Simulation summary

DFT (r2SCAN) predicts that SnPbSeTe (P4/nmm) has a ΔE_f of -0.46 eV per atom. DFT (PBEsol) predicts that a (10-10) slab of MnPdGe (~10 Å thick, outermost Pd replaced by Hf) has an electronic DOS in a window of about ±0.2 eV centered on the Fermi energy of 0.701 states/eV per atom, a spin polarisation near the Fermi level of 6.03 % and a largest on-site spin moment of 3.247 μB. DFT (PBE) predicts that Sn2TiSiO8 (Immm) has a density of 5.583 g cm⁻³, an average nearest-neighbour interatomic distance of 1.893 Å, a cell length a of 6.109 Å, a unit-cell parameter b of 6.543 Å, a c of 6.567 Å and an average distance from Si to its 6 nearest neighbors of 1.845 Å. MACE-MPA-0 (machine-learned potential) gives Ag2Al2Se3S (C2) a polycrystalline shear wave velocity of 1.897 km s⁻¹ and a θ_D from the mean sound velocity of 218.9 K. DFT (PBE) gives Ga2CS(11-20) (R3m) (7.0 Å thick layer) an electron affinity of 4.20 eV. DFT (PBEsol) gives SnSi7 (P3m1) a cell length a of 3.913 Å and a c of 13.00 Å. DFT (PBE) gives a (0001) slab of iron (~10 Å thick, outermost Fe replaced by Co) (remark: doubtful) a theoretical electronic band gap of 0.00 eV. DFT (PBEsol) predicts that the (11-20) surface of In3PAsSb (P3m1) (8.7 Å film) has an electron affinity of 3.99 eV. DFT (r2SCAN) predicts that Ti2Pd3(001) (Cmcm) (4.6 Å thick layer) (remark: doubtful: it includes the strain energy of another functional's geometry) has a surface energy of 1.64 J m-2. rev-vdW-DF2 predicts that a two-dimensional crystal of SnGeS2Se2 (C2/m) (1-layer-thick film) has a theoretical electronic band gap of 0.17 eV. r²SCAN+D3(BJ)-ATM gives an In_Au center in Mo6IrAu (Pm-3) (substituted fraction x = 1/4) a substitution energy E_sub of -0.13 eV. DFT-LDA predicts that ZrSeTe (P3m1) has a cell volume per atom of 26.3 A^3/atom. Experimentally, CuGaS2 (I-42d) has a volume of 18.75 Å³/atom (diffraction). MACE-MPA-0 (machine-learned potential) gives copper gallium sulfide (P3m1) a cell volume per atom of 19.3 A^3/atom. WC predicts that the (100) surface of TiTaGe2Si2 (C2) (8.5 Å film) has a theoretical electronic band gap of 0.00 eV. MACE-MPA-0 (machine-learned potential) predicts that TiCrAlC (P-3m1) has a cell volume per atom of 12.4 A^3/atom. DFT (PBE) predicts that the (100) surface of W2MoSi6 (C2/m) (11.8 Å film) has a surface energy of 2.41 J m-2.